Calculated properties

Formula	Symmetry	Functional	Remark	Result	observed
Cu13Ti5Se16	Fmm2	r²SCAN+rVV10	the magnetic order is undecided	maximum on-site magnetic moment 0.75 μB; μ_0M 0.02 T; energy of the lowest non-ferromagnetic order relative to the ferromagnetic state 0.0 meV per magnetic atom	-
Ba3Mn2O5Br	P4/mmm	r²SCAN+rVV10	-	maximum on-site magnetic moment 3.52 μB; μ_0M 0.00 T; Fermi-level spin polarization magnitude 0.0 %; energy of the lowest non-ferromagnetic order relative to the ferromagnetic state -82 meV per magnetic atom	-
Li2Mn3CuAs3	Pmmn	r²SCAN	-	maximum on-site magnetic moment 4.00 μB; μ_0M 0.00 T; energy of the lowest non-ferromagnetic order relative to the ferromagnetic state -414 meV per magnetic atom	-
Na2IrAs	Cmcm	r²SCAN	-	maximum on-site magnetic moment 0.85 μB; μ_0M 0.00 T; Fermi-level spin polarization magnitude 0.0 %; energy of the lowest non-ferromagnetic order relative to the ferromagnetic state -3 meV per magnetic atom	-
NaSrFe2O6	P4/mmm	r²SCAN	-	maximum on-site magnetic moment 2.89 μB; μ_0M 0.84 T; Fermi-level spin polarization magnitude 42 %; energy of the lowest non-ferromagnetic order relative to the ferromagnetic state 47.1 meV per magnetic atom	-
CrMoF6	R-3	r²SCAN+U	-	maximum on-site magnetic moment 2.38 μB; μ_0M 0.00 T; energy of the lowest non-ferromagnetic order relative to the ferromagnetic state -8 meV per magnetic atom	-
uranium monosilicide (USi)	Pnma	r²SCAN	-	maximum on-site magnetic moment 1.00 μB; μ_0M 0.00 T; Fermi-level spin polarization magnitude 0.0 %; energy of the lowest non-ferromagnetic order relative to the ferromagnetic state -29 meV per magnetic atom	-
trirutile-type LiV2F6	-	r²SCAN+U+rVV10	-	maximum on-site magnetic moment 1.91 μB; μ_0M 0.58 T; Fermi-level spin polarization magnitude 100 %; energy of the lowest non-ferromagnetic order relative to the ferromagnetic state 14 meV per magnetic atom	-
Ba2CuO2(CO3)	P-421m	r²SCAN	-	maximum on-site magnetic moment 0.49 μB; μ_0M 0.00 T; energy of the lowest non-ferromagnetic order relative to the ferromagnetic state -56 meV per magnetic atom	-
CuMgMn3Ti3O12	P1	r²SCAN	the magnetic order is undecided	maximum on-site magnetic moment 3.87 μB; μ_0M 0.00 T; energy of the lowest non-ferromagnetic order relative to the ferromagnetic state -24 meV per magnetic atom	-
RuOF3	I4/m	r²SCAN+rVV10	-	maximum on-site magnetic moment 1.18 μB; μ_0M 0.00 T; energy of the lowest non-ferromagnetic order relative to the ferromagnetic state -234 meV per magnetic atom	-
LaUN2	R-3m	GGA-PBE	-	maximum on-site magnetic moment 0.72 μB; μ_0M 0.16 T; Fermi-level spin polarization magnitude 63 %; energy of the lowest non-ferromagnetic order relative to the ferromagnetic state 1 meV per magnetic atom	-
Mn6Fe3Ga	I41md	r²SCAN	-	maximum on-site magnetic moment 3.62 μB; μ_0M 1.25 T; Fermi-level spin polarization magnitude 28 %; energy of the lowest non-ferromagnetic order relative to the ferromagnetic state -127.1 meV per magnetic atom	-
ReMnAl2	P4mm	r²SCAN	-	maximum on-site magnetic moment 2.21 μB; μ_0M 0.00 T; Fermi-level spin polarization magnitude 0.0 %; energy of the lowest non-ferromagnetic order relative to the ferromagnetic state -144 meV per magnetic atom	-
pyrochlore Lu2V2O7	Fd-3m	r²SCAN+U	-	maximum on-site magnetic moment 0.84 μB; μ_0M 0.19 T; energy of the lowest non-ferromagnetic order relative to the ferromagnetic state 7.8 meV per magnetic atom	ordered moment 0.97 μB (powder, for V, 5 K, SQUID saturation moment per V), saturation moment per atom 0.169 μB (pyrochlore, 4.2 K)
AgFe3CrSe5	Cm	r²SCAN	-	maximum on-site magnetic moment 3.23 μB; μ_0M 0.00 T; energy of the lowest non-ferromagnetic order relative to the ferromagnetic state -134 meV per magnetic atom	-
lanthanum manganite (LaMnO3)	Pnma	r²SCAN+U	-	maximum on-site magnetic moment 3.51 μB; μ_0M 0.77 T; Fermi-level spin polarization magnitude 100 %; energy of the lowest non-ferromagnetic order relative to the ferromagnetic state 20 meV per magnetic atom	ordered moment 3.7 μB (orthorhombic, for Mn, 4.2 K)
Lu3Ni2TaO9	Pna21	r²SCAN+U	-	maximum on-site magnetic moment 1.67 μB; μ_0M 0.00 T; energy of the lowest non-ferromagnetic order relative to the ferromagnetic state -29 meV per magnetic atom	-
Hg2MnI6	C2/m	r²SCAN+U+rVV10	the magnetic order is undecided	maximum on-site magnetic moment 4.66 μB; μ_0M 0.18 T; energy of the lowest non-ferromagnetic order relative to the ferromagnetic state 0.0 meV per magnetic atom	-
CuCrS2	R3m	r²SCAN	-	maximum on-site magnetic moment 2.75 μB; μ_0M 0.00 T; energy of the lowest non-ferromagnetic order relative to the ferromagnetic state -4 meV per magnetic atom	ordered moment 2.37 μB (for Cr, by neutron diffraction)
V(OH)2	C2/m	r²SCAN+rVV10	-	maximum on-site magnetic moment 2.21 μB; μ_0M 0.00 T; energy of the lowest non-ferromagnetic order relative to the ferromagnetic state -78 meV per magnetic atom	-
CaFe2Se4	C2/c	r²SCAN	-	maximum on-site magnetic moment 3.39 μB; μ_0M 0.00 T; energy of the lowest non-ferromagnetic order relative to the ferromagnetic state -348 meV per magnetic atom	-
CoRuP	F-43m	r²SCAN	-	maximum on-site magnetic moment 0.57 μB; μ_0M 0.00 T; Fermi-level spin polarization magnitude 0.0 %; energy of the lowest non-ferromagnetic order relative to the ferromagnetic state -3 meV per magnetic atom	-
Sr2Fe2O5	Cmmm	r²SCAN+U	-	maximum on-site magnetic moment 3.73 μB; μ_0M 0.00 T; energy of the lowest non-ferromagnetic order relative to the ferromagnetic state -316 meV per magnetic atom	Sr2Fe2O5 (Pnma): ordered moment 4.5 μB (for Fe, 77 K)